Simulation summary

formula & space group & system & functional & volume [Å³/atom] & expt. \\
\hline
Ba2HgNRu & P4/mmm, no. 123 & - & r2SCAN+SOC & 25.8 & - \\
HfMoO8TiZr & P222, no. 16 & -0.8% axial strain in the [010] direction & MACE-MPA-0+D3(BJ) (machine-learned potential) & 10.8 & - \\
GeHg2P4Sn & I-4, no. 82 & - & AM05 & 23.8 & - \\
distrontium iridium tetroxide & P2/m, no. 10 & - & SevenNet-0 (machine-learned potential) & 17.2 & Sr2IrO4 (I41/acd): volume 13.89 Å³/atom (diffraction) \\
C10F8N2 & P2_1/c, no. 14 & - & r2SCAN+rVV10+SOC & 12.7 & - \\
tungsten bronze K2LaNb5O15 & - & under biaxial strain of -3.6% in the (001) plane & DFT (r2SCAN) & 12.8 & - \\
GeNi7 & P-6m2, no. 187 & under biaxial strain of +1.2% in the (0001) plane & rVV10 & 11.5 & - \\
Au2Nb3 & I4/mmm, no. 139 & -3% axial strain in the [001] direction & OFR2 & 17.2 & unstrained Au2Nb3 (I4/mmm): volume 17.34 Å³/atom (diffraction) \\
lithium metasilicate & Cmc2_1, no. 36 & +3.6% axial strain in the [010] direction & AM05 & 10.2 & unstrained Li2SiO3 (Cmc21): volume 9.84 Å³/atom (diffraction) \\
CoCu4Nb & F-43m, no. 216 & - & BLYP & 13.4 & - \\
CdCu2SeSnTe3 & Aem2, no. 39 & - & MACE-MPA-0 (machine-learned potential) & 29.7 & - \\
CN2Nb2W2 & C2, no. 5 & C2 site ordering & DFT (r2SCAN) & 11.6 & - \\
Bi12HfO20 & I23 & - & DFT (r2SCAN) & 16.4 & - \\
MoN4TiV2 & P-6m2, no. 187 & - & r2SCAN+rVV10 & 9.2 & - \\
ScB12 & Fm-3m & - & r2SCAN-L & 7.8 & volume 7.80 Å³/atom (diffraction) \\
Nb2Pt3S6Se4 & P3m1, no. 156 & - & r2SCAN+D3(BJ) & 20.2 & - \\
C2HfTa3 & C2/m, no. 12 & - & DFT (r2SCAN) & 14.3 & - \\
GaLaSn & P6/mmm, no. 191 & - & SevenNet-0 (machine-learned potential) & 27.1 & - \\
Co2MoNi7W2 & C2/m, no. 12 & under biaxial strain of -3% in the (010) plane & CHGNet 0.3.0 (machine-learned potential) & 11.5 & - \\
AlCoNiSi2 & P2_1/m, no. 11 & - & DFT (PBEsol) & 12.3 & - \\
HfTaMo2O8 & C2/m & - & DFT (r2SCAN) & 11.9 & - \\
NaPbSbZn & F-43m, no. 216 & - & DFT-LDA & 24.9 & - \\
Cr2FeO8Sr & P-3m1, no. 164 & +1% axial strain in the [11-20] direction & PET-OMat-S (machine-learned potential) & 15.3 & - \\
SrLaAgSe3 & C2/m & - & DFT (r2SCAN) & 28.2 & - \\
SeSn3Te2 & P-3m1, no. 164 & -0.5% axial strain in the [0001] direction & AM05 & 30.1 & - \\
scandium(III) selenide & Fddd, no. 70 & -1.5% axial strain in the [001] direction & MACE-MPA-0 (machine-learned potential) & 24.3 & - \\
AlGaIn2S4 & C2, no. 5 & C2 chemical order, 100% hetero-pairs & PET-OMAD-S (machine-learned potential) & 23.2 & - \\
2H-YCuO2 & P63/mmc & +1.2% biaxial strain in the (10-10) plane & PET-OMAD-S+D3(BJ) (machine-learned potential) & 15.0 & - \\
C2N5Ti7 & C2/m, no. 12 & under an applied pressure of 12 GPa & GFN1-xTB (tight binding) & 9.0 & - \\
Ag3Ba2Sn3SrY3 & Imm2, no. 44 & - & DFT (PBEsol) & 28.2 & - \\
C2H4P4 & Cc, no. 9 & under an applied pressure of 3 GPa & r2SCAN+D3(BJ)-ATM & 13.3 & - \\
Ga2MgSe3Te & P1, no. 1 & P1 chemical order, 50% hetero-pairs & PET-OMat-S (machine-learned potential) & 28.2 & - \\